Calculated properties

At the DFT-r2SCAN level, LaPdPtGa2 (P4/nmm) shows a n(La 5d) per atom summed over filled states of 2.0, an E_F-referenced center of mass of the occupied La 5d partial DOS of -2.65 eV, a n(La 4f) per atom summed over filled states of 0.2, an E_F-referenced center of mass of the occupied La 4f partial DOS of -1.96 eV, a n(Pd 4d) per atom summed over filled states of 9.3 and an E_F-referenced center of mass of the occupied Pd 4d partial DOS of -3.39 eV. At the DFT-r2SCAN level, Pd8 Ta1 Zn2 (C2/m) shows a bulk resistivity times mean free path along the axis where the product is largest of 19.6 ×10⁻¹⁶ Ω m². According to DFT-r2SCAN, Cu4 Ga2 Zr3 (C2/m) has a real relative permittivity (n² − k²) at 633 nm of -1.9 and an imaginary permittivity ε″ at 633 nm of 16. At the DFT-r2SCAN level, Ag3 Cl6 Zn1 (Cmc2₁) shows an E_f of -0.81 eV atom⁻¹. At the DFT-r2SCAN level, In1 Ir2 Sc3 (P4/mmm) shows an imaginary dielectric function ε_2 (interband only) at 3 eV of 14 and an imaginary dielectric function ε_2 (interband only) at 5 eV of 14. At the DFT-r2SCAN level, Au1 Li2 (Pnma) shows a mean Li Bader volume of 3.6 Å^3 and a mean Au Bader volume of 39.1 Å^3. At the r2SCAN+rVV10 level, Ca1 Sn2 Te3 (Immm) shows an energy spacing of the two uppermost valence bands of 1.29 eV. At the DFT-r2SCAN level, C7 Nb1 Sc12 (R3̄) shows a small-sphere absorption in water over the 400–700 nm range of 20 μm²/μm³ and a small-sphere absorption in water over the 700–1350 nm range of 6.8 μm²/μm³. According to DFT-r2SCAN, Nb9 Te8 (P1) has a mean Nb Bader volume of 16.6 Å^3 and a mean Te Bader volume of 32.9 Å^3. At the DFT-r2SCAN level, C2 Re1 Y2 (Pnma) shows an elastic tensor component C44 of 55.4 GPa, an elastic tensor component C55 of 89.2 GPa and an elastic tensor component C66 of 70.3 GPa. At the DFT-r2SCAN level, B6 Ba7 Hf1 O18 (R3̄) shows an elastic tensor component C11 of 89.6 GPa, an elastic tensor component C12 of 29.9 GPa, an elastic tensor component C13 of 47.0 GPa, an elastic tensor component C33 of 128 GPa, an elastic tensor component C44 of 31.7 GPa and an elastic tensor component C14 of -2.6 GPa. At the r2SCAN+rVV10 level, LaHfSb (I4/mmm) shows a D(E_F) of 0.76 per eV per atom. At the DFT-r2SCAN level, Mg4Ga15Al (P4/mmm) shows a n(Ga 4s) per atom summed over filled states of 1.3, an E_F-referenced center of mass of the occupied Ga 4s partial DOS of -5.63 eV, a n(Ga 4p) per atom summed over filled states of 2.1, an E_F-referenced center of mass of the occupied Ga 4p partial DOS of -4.07 eV, a n(Al 3p) per atom summed over filled states of 1.8 and an E_F-referenced center of mass of the occupied Al 3p partial DOS of -5.12 eV. According to DFT-r2SCAN, Cr1 Mg1 Ni6 (P4/mmm) has an imaginary dielectric function ε_2 (interband only) at 0.5 eV of 57, an imaginary dielectric function ε_2 (interband only) at 0.75 eV of 66, an imaginary dielectric function ε_2 (interband only) at 1 eV of 58, an imaginary dielectric function ε_2 (interband only) at 1.25 eV of 48, an imaginary dielectric function ε_2 (interband only) at 1.5 eV of 50 and an imaginary dielectric function ε_2 (interband only) at 2 eV of 34. According to DFT-r2SCAN, MgHfB4 (Immm) has a small-sphere absorption in water over the 400–700 nm range of 14 μm²/μm³ and a small-sphere absorption in water over the 700–1350 nm range of 7.1 μm²/μm³. According to r2SCAN+rVV10, Mo1 S6 Ta2 (C2/m) has a magnitude of e²qQ/h at the Mo site of 5.53 MHz and a highest Mo NQR frequency of 1.64 MHz. According to DFT-r2SCAN, Nb6 Sb1 Te1 (Pm3̄) has a mean Nb Bader volume of 16.7 Å^3, a mean Sb Bader volume of 23.0 Å^3 and a mean Te Bader volume of 23.6 Å^3. At the r2SCAN+U level, Ti3GeO7 (P21/m) shows an energy spacing of the two uppermost valence bands of 0.00 eV. According to DFT-r2SCAN, Li2Cr2O7·2H2O (C2/c) has a n(Cr 3d) per atom summed over filled states of 3.9, a normalized first moment of the occupied Cr 3d projected density of states about the VBM of -3.49 eV, a n(O 2p) per atom summed over filled states of 4.8, a normalized first moment of the occupied O 2p projected density of states about the VBM of -2.21 eV, a n(H 1s) per atom summed over filled states of 0.3 and a normalized first moment of the occupied H 1s projected density of states about the VBM of -6.20 eV. According to DFT-r2SCAN, K2 Li2 O4 Si1 (P1̄) has an energy spacing of the two uppermost valence bands of 0.04 eV. According to DFT-r2SCAN, Ca3Pd6In2 (Im-3m) has a calcium electric field gradient (V_zz) of 2.26 ×10²¹ V/m², a Ca quadrupolar asymmetry parameter η_Q of 0.00, a magnitude of e²qQ/h at the Ca site of 2.23 MHz, a highest Ca NQR frequency of 0.477 MHz, a palladium electric field gradient (V_zz) of -8.95 ×10²¹ V/m² and a Pd quadrupolar asymmetry parameter η_Q of 0.93. At the DFT-r2SCAN level, VSn2 (P6222) shows an intraband plasma frequency of 1.57 eV, a Fermi-surface rms average of v_F of 1.63 ×10⁵ m/s, a figure of merit ρ_0λ of 36.0 ×10⁻¹⁶ Ω m², a minimum plasma frequency of 1.48 eV, a max. plasma freq. of 1.62 eV and a ρλ product along the best axis of 33.9 ×10⁻¹⁶ Ω m². According to r2SCAN+rVV10, TlBS2 (R-3c) has a d_NN(B–S) of 1.78 angstrom and a d_NN(Tl–S) of 3.12 angstrom. According to r2SCAN+U, Ce3 O7 Ti1 (Cmcm) has a net magnetization of 0.18 μB per atom. According to DFT-r2SCAN, Ag1 Ga3 Zn1 (Cmcm) has a R(450 nm) of 79 %, a R(550 nm) of 78 %, a R(633 nm) of 78 % and a R(650 nm) of 77 %. At the r2SCAN+rVV10 shifted to the HSE06 gap level, C₁₂H₁₇NOZn (P1̄) shows a direct-transition absorption onset at α = 1 × 10⁴ cm⁻¹ of 2.92 eV, a calculated offset of the absorption onset above the band gap of 0.06 eV, a direct-transition absorption onset at α = 10 × 10⁴ cm⁻¹ of 2.97 eV, a direct absorption coefficient at 589 nm of 0.00 per μm and an ideal solar cell efficiency for a 0.5 μm thick absorber with direct absorption only of 5.4 %. According to r2SCAN+rVV10, As1 Ga1 S4 (P2₁/c) has a gallium electric field gradient (V_zz) of 3.09 ×10²¹ V/m², a Ga quadrupolar asymmetry parameter η_Q of 0.45, a magnitude of e²qQ/h at the Ga site of 12.8 MHz, a highest Ga NQR frequency of 6.60 MHz, an arsenic electric field gradient (V_zz) of 0.94 ×10²¹ V/m² and an As quadrupolar asymmetry parameter η_Q of 0.49. According to r2SCAN+rVV10, Cl3 Li1 Na1 Tl1 (P2₁/m) has a d_NN(Li–Cl) of 2.31 angstrom, a d_NN(Na–Cl) of 2.72 angstrom and a d_NN(Tl–Cl) of 3.07 angstrom. According to DFT-r2SCAN, Dy1 Ge1 Pd1 (Pmmn) has a mean Dy Bader volume of 16.3 Å^3, a mean Pd Bader volume of 21.5 Å^3 and a mean Ge Bader volume of 20.0 Å^3. According to DFT-r2SCAN, Ir2 La1 Si1 (Cmcm) has an imaginary dielectric function ε_2 (interband only) at 3 eV of 17 and an imaginary dielectric function ε_2 (interband only) at 5 eV of 7.9. At the DFT-r2SCAN level, Mn1 Ta4 W3 (P4/mmm) shows an imaginary dielectric function ε_2 (interband only) at 0.5 eV of 50, an imaginary dielectric function ε_2 (interband only) at 0.75 eV of 29, an imaginary dielectric function ε_2 (interband only) at 1 eV of 33, an imaginary dielectric function ε_2 (interband only) at 1.25 eV of 35, an imaginary dielectric function ε_2 (interband only) at 1.5 eV of 24 and an imaginary dielectric function ε_2 (interband only) at 2 eV of 18. When Ba2 O8 V2 Zn1 (P21/c) is measured, the volume is 15.12 Å³/atom (diffraction). At the DFT-r2SCAN level, Ba2 O8 V2 Zn1 (P2₁/c) shows an atomic volume of 15.2 Å3/atom.